DFT results

Formula & Space group & System & Theory & Remark & V/N [Å³/atom] & measured \\
\hline
orthorhombic ZrCdO3 & Pnma & 5 GPa & PBEsol & - & 12.2 & - \\
A15 PtNb3 & Pm-3n & ε_biax = -1% in the (110) plane & HSE12s & - & 16.9 & unstrained PtNb3 (Pm-3n): volume = 17.16 Å³/atom (diffraction) \\
rhombohedral ZrPbN2 & R-3m & - & SevenNet-0 (machine-learned potential) & - & 15.2 & - \\
tetragonal In3Rh2Ru & I4/mmm & ε_biax = +1.5% in the (001) plane & PBEsol & - & 16.4 & - \\
trigonal SnHfS2Te2 & P-3m1 & ε_biax = -2% in the (0001) plane & r2SCAN+D3(BJ) & - & 25.6 & - \\
tetragonal SnMgCs2Se4 & I-42m & - & PET-MAD-S 1.6 (machine-learned potential) & - & 33.4 & - \\
rhombohedral AgCo4Ru2 & R3m & - & PBEsol & - & 12.3 & - \\
BaYMn2O6 & P4/mmm & - & PBEsol & - & 11.2 & BaYMn2O6 (P2): volume = 11.58 Å³/atom (diffraction) \\
BeO & Fm-3m & - & Hartree-Fock & - & 5.9 & BeO (P63mc): volume = 6.90 Å³/atom (diffraction) \\
monoclinic benzene (C6H6) & - & 2 GPa & rVV10 & - & 8.1 & C6H6 (P21/c) at ambient pressure: volume = 8.51 Å³/atom (296 K, diffraction) \\
hexagonal LaB4C4 & P-6m2 & ε_biax = -1.2% in the (0001) plane & MS2 & - & 12.6 & - \\
hexagonal TiW2Te6 & P-6m2 & - & rVV10 & - & 28.0 & - \\
CdO & Fm-3m & - & PET-OMat-S (machine-learned potential) & - & 13.7 & volume = 12.95 Å³/atom (diffraction) \\
trigonal SnHfSe4 & P-3m1 & ε_biax = +2% in the (0001) plane & PET-OMAD-S+D3(BJ) (machine-learned potential) & - & 24.0 & - \\
orthorhombic Sc2Te3 & Fddd & ε_biax = +0.5% in the (100) plane & MACE-MPA-0 (machine-learned potential) & - & 31.0 & unstrained Sc2Te3 (Fddd): volume = 29.41 Å³/atom (298 K, diffraction) \\
AuCl3 & P21/c & - & r2SCAN+D3(BJ) & - & 25.9 & volume = 26.81 Å³/atom (diffraction) \\
monoclinic C28H20F4N6 & P21/m & - & HSE06+D3(BJ) & doubtful: the cell isn't fully relaxed & 9.9 & volume = 10.20 Å³/atom (100 K, diffraction) \\
monoclinic InScY6N8 & P2/m & - & r2SCAN & - & 14.0 & - \\
tetragonal Pd2Rb3CsH8 & P-4 & - & PBEsol & - & 21.2 & - \\
tetragonal CaBa3Se4 & P4/mmm & - & r2SCAN & - & 34.4 & - \\
tetragonal VInCd2As4 & I-4 & ε_biax = +0.75% in the (001) plane & HSE03 & - & 26.6 & - \\
tetragonal HgPb3S4 & P4/mmm & - & PBEsol & - & 24.4 & - \\
tetragonal AlCuSiTe4 & I-4 & - & PBEsol & - & 28.7 & - \\
cubic SnCuAu2 & Fm-3m & 4 GPa & r2SCAN & - & 17.1 & - \\
3R graphite (C) & - & - & optB88-vdW & - & 8.7 & volume = 8.74 Å³/atom (diffraction) \\
orthorhombic TiSe5 & Cmcm & - & rev-vdW-DF2 & - & 24.2 & - \\
rhombohedral Ga2MgGeO6 & R-3 & - & MACE-MPA-0 (machine-learned potential) & - & 10.8 & - \\
orthorhombic HgMgTe2 & Pmn21 & - & rSCAN & - & 34.7 & - \\
monoclinic Ti4K2O9 & C2/m & 8 GPa & r2SCAN & - & 12.1 & - \\
tetragonal Zn2Sn2SeTe3 & I4/mmm & - & PET-OMAD-S (machine-learned potential) & - & 25.7 & - \\
tetragonal Ag2SrS2 & I41/amd & - & HSE06 & - & 24.3 & - \\
orthorhombic PdMnLa & Pnma & - & PBE & - & 22.3 & - \\